PBE gives orthorhombic RbTiSSe [Pmm2] (on the lattice of KTiSSe) a density of states within about 0.2 eV of the Fermi energy of 0.619 states/eV per atom, an average v$_{F}$ of 1.264 10⁵ m/s, a DOS spin polarization near E$_{F}$ of 99.08 % and a maximum atom-resolved spin moment of 0.971 μB. HSE06@PBE gives an atomically thin sheet of WS$_{2}$ (+3.2% uniaxial strain in its plane, at right angles to a shortest lattice vector, other dimensions held) a theoretical direct band gap of 2.096 eV. PET-MAD-S 1.6+D3(BJ) (machine-learned potential) gives BiTaF8 [Cmmm] a formation enthalpy of -3.00 eV/atom. r2SCAN gives MoPt2Si3 [Pmc21] an average volume per atom of 14.7 Å^3/atom. In the lab, it shows a volume of 14.57 Å³/atom (293 K, diffraction). vdW-DF gives tetragonal PdCuCo$_{4}$ [P4/mmm] a density of states within about 0.2 eV of the Fermi energy of 1.470 states/eV per atom, a DOS spin polarization near E$_{F}$ of -79.46 % and a maximum atom-resolved spin moment of 1.847 μB. rev-vdW-DF2 gives trigonal Ge$_{2}$Al$_{2}$O$_{5}$ [P$\bar{3}$m1] (on the lattice of Ge2Ga2O5) a mean nearest-neighbour (NN) spacing of 2.110 Å and an average Al-site bond length (3 nearest neighbors) of 1.889 Å. PBE+D3(BJ) predicts that rhombohedral YBiTe$_{3}$ [R3m] (-0.8% biaxial strain in the (0001) plane) has a theoretical band gap of 0.78 eV. PBEsol predicts that MnHfO3 [R3c] (remark: not the ground state; doubtful) has a hole eff. mass (directional harmonic avg.) of 3.425 m_e. PBE+U predicts that monoclinic EuHoFeGe$_{2}$ [C2/m] has a formation enthalpy of -0.55 eV/atom. r2SCAN gives ZnSnN2 [P3m1] (on the lattice of MnSnN2) a density of states within about 0.2 eV of the Fermi energy of 0.091 states/eV per atom. PBEsol predicts that tetragonal CoNi$_{2}$Cu [P4mm] has a density of states within about 0.2 eV of the Fermi energy of 1.105 states/eV per atom, an average v$_{F}$ of 2.605 10⁵ m/s, a DOS spin polarization near E$_{F}$ of -67.75 % and a maximum atom-resolved spin moment of 1.788 μB. PBEsol gives wurtzite MgO [P6$_{3}$mc] (remark: without LO-TO splitting) a highest phonon wavenumber at q = 0 (without LO–TO splitting) of 526 cm⁻¹. Experimentally, MgO (rocksalt, Fm-3m) has a highest zone-centre phonon of 396.5 cm⁻¹ (single crystal, 295 K, infrared reflectance). PBE predicts that cubic ZrO$_{2}$ has a B$_{0}$ of 237 GPa. In the lab, ZrO2 (cubic, Fm-3m) shows a bulk modulus of 239 GPa (film, nanostructure, nanocrystalline, 5-10 nm grains, stabilizer-free, derived from indentation, nanoindentation). WC predicts that Sc4AlN5 [C2/m] has a theoretical direct band gap of 1.273 eV. PBE gives an atomically thin sheet of AlVS$_{4}$ a work function φ of 5.95 eV. r2SCAN predicts that hexagonal NaAuTe [P6$_{3}$/mmc] has a theoretical band gap of 0.00 eV. rev-vdW-DF2 gives VReS2Te2 [P-6m2] a density of states within about 0.2 eV of the Fermi energy of 0.663 states/eV per atom, a DOS spin polarization near E$_{F}$ of -18.36 % and a maximum atom-resolved spin moment of 0.756 μB. LDA predicts that CuAu-type CuInSe$_{2}$ (remark: doubtful: it includes the strain energy of another functional's geometry) has a ΔE relative to I$\bar{4}$2d of 2.65 meV atom⁻¹. PBE predicts that monoclinic Co$_{4}$GeSi$_{3}$ [Pm] (on the lattice of Pt4GeSi3) has a density of states within about 0.2 eV of the Fermi energy of 0.840 states/eV per atom. PBEsol predicts that cubic BaCaHf$_{2}$O$_{6}$ [Fm$\bar{3}$m] has a shear modulus (VRH average) of 105.3 GPa, a polycrystalline Young's modulus (Hill) of 263.7 GPa, an elastic constant C$_{11}$ of 370.3 GPa, an elastic constant C$_{12}$ of 80.39 GPa and an elastic constant C$_{44}$ of 84.90 GPa. MACE-MPA-0 (machine-learned potential) predicts that CrScF5 [Immm] (remark: without LO-TO splitting) has a highest phonon wavenumber at q = 0 (without LO–TO splitting) of 553 cm⁻¹. rSCAN gives CoSi [Fm-3m] (remark: doubtful: it includes the strain energy of another functional's geometry) a ΔE relative to P213 of 754.0 meV atom⁻¹. PBEsol gives Ga3AsP2O12 [C2] (-0.8% biaxial strain in the (001) plane) a theoretical band gap of 3.73 eV. PBE predicts that Pt7NiGeSi7 [Pm] has an average volume per atom of 15.2 Å^3/atom.